beta-Ga2O3 (C2/m) by SevenNet-0 (machine-learned potential) => average volume per atom 11.0 Å³ per atom [experiment: volume = 10.44 Å³/atom (273 K, diffraction)]
BiHgBaK (#216) by r2SCAN => average volume per atom 37.2 Å³ per atom
CsCl-type GaRh by LDA => average volume per atom 13.2 Å³ per atom [experiment: volume = 13.55 Å³/atom (diffraction)]
MnGeSb2O8 (Cmmm) by r2SCAN (remark: not the ground state) => average volume per atom 11.1 Å³ per atom
AlTaK2O6 (#139) by PBEsol => average volume per atom 11.9 Å³ per atom
Al4GaIn3SbAs7 (#6), +3.6% biaxial strain in the (100) plane by PBEsol => average volume per atom 26.5 Å³ per atom
Ga2CuNaTe4 (#121) by r2SCAN => average volume per atom 30.5 Å³ per atom
C2N2Te2 (#19), at 2 GPa by PET-OMAD-S+D3(BJ) (machine-learned potential) => average volume per atom 19.3 Å³ per atom
Zn11Ca2Ba (#71) by r2SCAN => average volume per atom 18.9 Å³ per atom
CoHf8 (#139) by PET-OMat-S (machine-learned potential) => average volume per atom 20.7 Å³ per atom
Mn3CoFe2 (#10) by PET-OMat-S (machine-learned potential) (remark: not the ground state) => average volume per atom 10.9 Å³ per atom
PdNiGe2 (#11) by PET-OMat-S (machine-learned potential) => average volume per atom 14.7 Å³ per atom